Calculated properties

When Ge1 Ti1 Zr1 (Cmcm) (biaxial ε∥ = -2.4%, (001) plane) is calculated with DFT (PBEsol), the V/N is 17.3 Å^3/atom.
When BiRuO3 (P4mm) is calculated with rev-vdW-DF2, the V/N is 12.8 Å^3/atom.
We ran DFT (PBE) on Ba1 Cs2 S4 Zr1 (P-3m1) (at 2 GPa) and found that its V/N is 29.4 Å^3/atom.
We ran PBE+D3(BJ) on Ag1 Cl2 Li1 (R-3m) (-1% [0001] uniaxial strain) and found that its V/N is 18.7 Å^3/atom.
When Ge2N2O (Cmc21) (+2% biaxial strain in the (100) plane) is calculated with PET-MAD-S 1.6 (machine-learned potential), the V/N is 14.2 Å^3/atom. As measured, unstrained Ge2N2O (Cmc21) has a volume of 13.68 Å³/atom (diffraction).
We ran PBE+D3(BJ) on cubic CdS (F-43m) and found that its V/N is 25.2 Å^3/atom. As measured, CdS (F-43m) has a volume of 24.81 Å³/atom (diffraction).
When Si1 Zr2 (R-3m) is calculated with rev-vdW-DF2, the V/N is 21.5 Å^3/atom. Measurements on Si1 Zr2 (I4/mcm) find a volume of 19.29 Å³/atom (diffraction).
When I1 Mg1 N1 Zn1 (R3m) (at 12 GPa) is calculated with r²SCAN+SOC, the V/N is 15.1 Å^3/atom.
We ran r²SCAN+rVV10 on SC16 GaAs and found that its V/N is 20.8 Å^3/atom. Experiment gives GaAs (F-43m) a volume of 22.59 Å³/atom (diffraction).
When Al3 Ga5 Se8 (P3m1) (biaxial ε∥ = +2%, (0001) plane) is calculated with PET-OMat-S+D3(BJ) (machine-learned potential), the V/N is 25.2 Å^3/atom.
We ran DFT (PBE) on wurtzite GaP (P63mc) (biaxial ε∥ = +0.75%, (0001) plane) and found that its V/N is 21.1 Å^3/atom. Experimentally, unstrained GaP (F-43m) has a volume of 20.24 Å³/atom (diffraction).
When Co1 P1 Se3 (R-3) is calculated with r²SCAN+rVV10, the V/N is 20.1 Å^3/atom.
We ran MACE-MPA-0 (machine-learned potential) on Nb3 Te4 (P63/m) and found that its V/N is 26.4 Å^3/atom. Measurements on it find a volume of 25.69 Å³/atom (diffraction).
When antifluorite K2ReBr6 (Fm-3m) is calculated with DFT (PBE) (remark: not the ground state), the V/N is 33.5 Å^3/atom. As measured, K2ReBr6 (Fm-3m) has a volume of 31.65 Å³/atom (diffraction).
When MgBiSbSe4 (C2/m) (-1% uniaxial strain along [100]) is calculated with MACE-MPA-0+D3(BJ) (machine-learned potential), the V/N is 26.0 Å^3/atom.
When Hf2 Nb1 O8 Ti1 (Cmmm) (biaxial ε∥ = +0.8%, (001) plane) is calculated with MACE-MPA-0 (machine-learned potential), the V/N is 12.3 Å^3/atom.
We ran DFT (PBEsol) on Ag1 Au4 In2 Sn1 (Pmm2) and found that its V/N is 20.0 Å^3/atom.
We ran DFT (PBEsol) on Co3 Ge1 S2 Sn1 (R-3m) (ferromagnetic) and found that its V/N is 14.0 Å^3/atom.
When CoPt3GeSi3 (Pm) is calculated with DFT (PBEsol), the V/N is 14.3 Å^3/atom.
When SnSi7C8 (P3m1) is calculated with DFT (PBE), the V/N is 11.2 Å^3/atom.
When rhombohedral Sb (R-3m) (at 1 GPa) is calculated with DFT (PBEsol), the V/N is 29.2 Å^3/atom. In the lab, Sb (R-3m) at ambient pressure shows a volume of 30.20 Å³/atom (diffraction).
We ran PET-MAD-S 1.6 (machine-learned potential) on Al1 As2 Ga3 Sb2 (P3m1) and found that its V/N is 25.9 Å^3/atom.
We ran PET-OMAD-S (machine-learned potential) on As1 Ga2 Hg1 Li2 (P3m1) and found that its V/N is 18.8 Å^3/atom.
When Zn2STe (P-4m2) (-0.75% biaxial strain in the (110) plane) is calculated with PET-OMAD-S (machine-learned potential), the V/N is 23.2 Å^3/atom.